Simulation summary

1. SiO2 (#72), pressure: 8 GPa: PBEsol+D3 mean atomic volume 9.8 Å3/atom [experimental value: SiO2 (P3221) at ambient pressure: volume 12.56 Å³/atom (diffraction)]
2. InTe (#187): PET-OMat-S+D3(BJ) (machine-learned potential) (remark: without LO-TO splitting) highest optical phonon frequency at Γ 201 1/cm
3. Al6P5As (#115): PBEsol mean atomic volume 20.8 Å3/atom
4. NaLiS2 (P3m1): PBEsol me* 0.43 m₀